1. NiAs-type CrSb(10-10) surface, d_slab = 10.3 Å: r²SCAN+rVV10 electron work function 5.09 eV
2. Sb3GaSe4Te2, neutral antimony vacancy (site 2 of 3) in a sheet, 20-atom simulation cell: r2SCAN (remark: doubtful) electron work function 5.52 eV
3. hexagonal intermetallic BaCu(10-10) surface (space group P6_3/mmc, #194), d_slab = 3.9 Å: PBE electron work function 2.65 eV [expt.: BaCu (P63/mmc): work function 2.5 eV]
4. trigonal intermetallic AuAg2(10-11) surface (space group P-3m1, #164), d_slab = 9.6 Å: PBEsol electron work function 4.73 eV
5. monoclinic gallium tantalum telluride GaTaTe4 (space group P2/m, #10), isolated sheet, number of layers: 2: LDA electron work function 5.08 eV
6. rhombohedral intermetallic Au4Ag(10-11) surface (space group R-3m, #166), d_slab = 7.6 Å: PBE+D4 electron work function 5.08 eV
7. alpha-Sr2VO4(001) surface (space group I4/mmm, #139), d_slab = 6.3 Å: PBEsol electron work function 1.81 eV
8. tetragonal RuIrGeSi(110) surface (space group P4mm, #99), d_slab = 4.1 Å: r2SCAN electron work function 5.00 eV
9. rhombohedral lithium molybdenum carbide LiMoC2(11-20) surface (space group R-3m, #166), d_slab = 7.7 Å: LDA electron work function 5.06 eV
10. scandium sulfide ScS, (110)-oriented film, ≈9 Å thick, Sc → La substitution at the outermost Sc sites: LDA electron work function 2.64 eV
11. intermetallic Mg3Sn, (0001)-oriented film, ≈10 Å thick, Mg → Ag substitution at the outermost Mg sites: PBEsol electron work function 4.47 eV
12. intermetallic AuIn2, (111)-oriented film, ≈11 Å thick, In → Si substitution at the outermost In sites: r2SCAN electron work function 4.86 eV
13. MoGeSi (space group I4mm), (110) surface, 6.9 Å film: r2SCAN electron work function 4.19 eV
14. tetragonal thorium palladium silicide ThPd2Si2(100) surface (space group I4/mmm, #139), d_slab = 8.4 Å: LDA electron work function 4.35 eV
15. trigonal InBAs2(11-20) surface (space group P3m1, #156), d_slab = 5.6 Å: PBEsol electron work function 4.89 eV
16. NbWMoS6 (space group Cm), sheet, 2 layers: PBE+D3(BJ) electron work function 5.86 eV
17. monoclinic VSn2S3Se3 (space group Cm, #8), isolated sheet, number of layers: 2: LDA (remark: doubtful) electron work function 5.69 eV
18. monoclinic HfTiSe2Te2 (space group Pm, #6), isolated sheet, number of layers: 2: rev-vdW-DF2 (remark: doubtful) electron work function 5.15 eV
19. InSbSe3, neutral antimony on the selenium site (next to 3 In and 3 Sb) in a sheet, 35-atom simulation cell: r2SCAN (remark: doubtful) electron work function 5.86 eV
20. hexagonal VBC(11-20) surface (space group P-6m2, #187), d_slab = 5.5 Å: LDA electron work function 5.29 eV
21. C16 Zr2Fe(101) surface, d_slab = 10.4 Å: LDA electron work function 3.97 eV
22. orthorhombic intermetallic VCoCu(010) surface (space group Imm2, #44), d_slab = 14.0 Å: PBE electron work function 4.10 eV
23. orthorhombic lanthanum nickel carbide LaNiC2(010) surface (space group Amm2, #38), d_slab = 9.1 Å: PBE electron work function 3.38 eV
24. AgCu (space group C2/m), (001) surface, 8.6 Å film: PBEsol electron work function 4.56 eV
25. monoclinic tungsten molybdenum silicide W2MoSi6(100) surface (space group C2/m, #12), d_slab = 11.8 Å: PBEsol electron work function 4.47 eV
26. orthorhombic intermetallic Fe3Co(100) surface (space group Pmma, #51), d_slab = 4.0 Å: LDA electron work function 4.78 eV
27. orthorhombic tungsten molybdenum oxide WMoO6 (space group Amm2, #38), isolated sheet, number of layers: 2: rev-vdW-DF2 (remark: doubtful) electron work function 8.14 eV
28. Cu3Al2, (001) film, about 10 Å thick ({103} on the underlying tetragonal axes), with In for the outermost Al: LDA electron work function 4.33 eV
29. monoclinic intermetallic PtNi5(100) surface (space group C2/m, #12), d_slab = 6.1 Å: PBEsol electron work function 5.20 eV
30. fcc Ni(001) surface, d_slab = 7.0 Å: PBEsol electron work function 4.82 eV [expt.: work function 5.22 eV ((001) face)]
31. tantalum titanium selenide TaTi2Se6, isolated sheet: r²SCAN+SOC electron work function 5.13 eV
32. VO2(R), (001) surface plane, d_slab = 7.1 Å: LDA electron work function 5.13 eV [expt.: VO2 (P21/c): work function 4.81 eV]